ordered InAl0.5Ga0.5Te3 in P1, #1 by PBE0@PBE → calculated band gap 1.99 eV
NiSi2Ti in P4/mmm, #123 by DFT (r2SCAN) → density of states within about 0.2 eV of the Fermi level 0.457 states/eV per atom, mean Fermi velocity 4.383 10⁵ m/s
ThCr2Si2-type Co2LaSi2 by PET-OMat-S (machine-learned potential) → volume 16.1 Å³ per atom; vs expt.: volume = 16.27 Å³/atom (diffraction)
C5PbSi4 in R3m, #160, biaxially strained by -2.4% in the (0001) plane by hybrid DFT (HSE06) → calculated smallest direct gap 1.334 eV
Al2In4P3Sb3 in Cm, #8, under uniaxial strain of +3.6% in the [100] direction by DFT (r2SCAN) → volume 28.6 Å³ per atom
OSTa in Pmn2_1, #31, under 1.5 GPa by DFT (PBEsol) → longest distance from S to its first shell of neighbours 2.540 Å, change in volume -1.417 %
rutile O2Sn, under 12 GPa by DFT-LDA → volume 11.3 Å³ per atom; vs expt.: O2Sn (P42/mnm) at ambient pressure: volume = 11.97 Å³/atom (diffraction)
Al6GaN8Y in Pm, #6 by PET-OMAD-S (machine-learned potential) → formation energy -1.30 eV per atom
InNbO4 in P-4m2, #115 by DFT (PBE) → volume 11.7 Å³ per atom; vs expt.: InNbO4 (P2/c): volume = 11.96 Å³/atom (diffraction)
AgCl in Cmcm, #63, keeping the InCl lattice by HSE06@PBE → calculated smallest direct gap 2.898 eV; vs expt.: unstrained AgCl (Fm-3m): smallest direct gap = 5.15 eV (single crystal, direct transition at zone centre)
ordered Mg0.25Cd0.5Zn0.25Se in I-4, #82, biaxially strained by +2.4% in the (001) plane by PET-OMat-S (machine-learned potential) → energy relative to the unstrained cell 4.901 meV/atom, mean in-plane stress, positive in tension 1.170 GPa
GeHfO8Sn2 in Cm, #8 by DFT (PBE) → electron effective mass 0.32 electron masses
rock-salt CV, biaxially strained by +0.8% in the (001) plane by DFT-LDA → density of states within about 0.2 eV of the Fermi level 0.563 states/eV per atom, mean Fermi velocity 4.660 10⁵ m/s
Cu2MgSnS4 in I-4, +3% biaxial strain in the (001) plane by DFT (PBE) → strain normal to the (001) plane -3.858 %
H2LaNiSn in P6_3/mmc, #194, under uniaxial strain of -3% in the [0001] direction by DFT (PBE) → lattice constant a 4.472 Å, lattice constant c 8.469 Å, density 7.207 g/cm³, mean distance to the nearest neighbour 2.001 Å, shortest distance from H to its first shell of neighbours 1.596 Å, longest distance from H to its first shell of neighbours 1.596 Å
ordered Sc0.25Ga0.25Al0.5N in P-42m, #111 by rVV10 → calculated band gap 2.97 eV
Cd6S3Se2Te in P4/mmm, #123, under 2 GPa by PBE+D3(BJ) → volume 21.9 Å³ per atom
ordered Sn0.125Si0.875 in Cm, #8, uniaxial ε_[100] = +4.5%, ε_⊥ = 0 by DFT (PBEsol) → energy relative to the unstrained cell 20.92 meV/atom, uniaxial stress, positive in tension 6.688 GPa
ordered MoS1.5Se0.5, sheet by PBE0@PBE (remark: doubtful) → electron affinity 3.13 eV
Cu3La2O6Y in C2/m, #12 by MACE-MPA-0+D3(BJ) (machine-learned potential) → formation energy -2.46 eV per atom
B1 CZr by PBE+SOC → density of states within about 0.2 eV of the Fermi level 0.150 states/eV per atom, mean Fermi velocity 5.405 10⁵ m/s
alpha-Si3N4 in P31c, -0.5% biaxial strain in the (0001) plane by HSE06@PBE → calculated smallest direct gap 6.267 eV; vs expt.: unstrained Si3N4 (P31c): optical gap = 5.6 eV (powder, diffuse reflectance edge)
FeLa2LiO6 in R-3, #148, biaxially strained by +2.4% in the (0001) plane by hybrid DFT (HSE06) → largest spin moment on one atom 2.641 μB
ordered Ge0.5Si0.5O2 in F-43m, #216 by DFT (PBE) → calculated band gap 4.00 eV